DFT results

Crystal & Symmetry & Case & Functional & Remark & Result & measured \\
\hline
K3Ta2BiO9 & P-3m1 & hafnium substituting for tantalum, site fraction 1/4 & HSE & doubtful & total spin moment per cell 1 Bohr magnetons & - \\
Rb2PdSe2 & Immm & barium substituting for rubidium, site fraction 1/16 & HSE & doubtful: it includes the strain energy of another functional's geometry & ΔE_sub -0.79 eV & - \\
UMo2O6 & C2/m & - & GGA-PBEsol & - & mean Mo–neighbor distance (6 nearest neighbors) 2.029 Å & - \\
Cs2NaTiCl6 & - & (110) film, about 11 Å thick, with I for the outermost Cl & SOGGA & - & largest local magnetic moment (spin contribution) 1.054 Bohr magnetons & - \\
Y10Ga3As3 & P-62m & hafnium substituting for yttrium (8-fold site), Hf doping level: 10% & MS2 & - & electronic density of states near the Fermi level (within about 0.4 eV) 0.703 states/eV per atom & - \\
CdI2 & P-3m1 & - & HISS+SOC & - & calculated band gap 3.26 eV & CdI2 (hexagonal): band gap 3.47 eV \\
Pd6B & C2/c & neutral boron self-interstitial, 42-site supercell, μ_B at the B-rich limit & GGA-PBEsol & - & defect formation energy -0.89 eV & - \\
NaCd4As3 & R-3m & aluminum substituting for cadmium (3-fold site), site fraction 1/16 & r2SCAN+SOC & doubtful: it includes the strain energy of another functional's geometry & ΔE_sub 0.12 eV & - \\
CuMnBiSe3 & P2_1/m & (010) surface, film thickness 7.9 Å & PBEsol+DMFT & not the ground state & highest long-lived on-site d-electron moment in the paramagnetic (PM) phase 4.786 Bohr magnetons; maximum instantaneous local moment of a d shell 4.809 Bohr magnetons & - \\
BaCa2Sn & Cmcm & (001) surface, film thickness 13.5 Å & rev-vdW-DF2 & - & E_vac − EF 2.50 eV & - \\
Ba2AgSi & R3m & (11-20) surface, film thickness 6.8 Å & LDA & doubtful: it includes the strain energy of another functional's geometry & specific surface energy 0.72 J/m2 & - \\
alpha-BiI & C2/m & - & PBEsol+D3(BJ) & - & calculated largest gap near EF 0.602 eV; calculated gap between the highest occupied and lowest unoccupied levels 0.602 eV & band gap 0.17 eV (roughly, a direct gap, at 80 K, by angle-resolved photoemission, on a single crystal) \\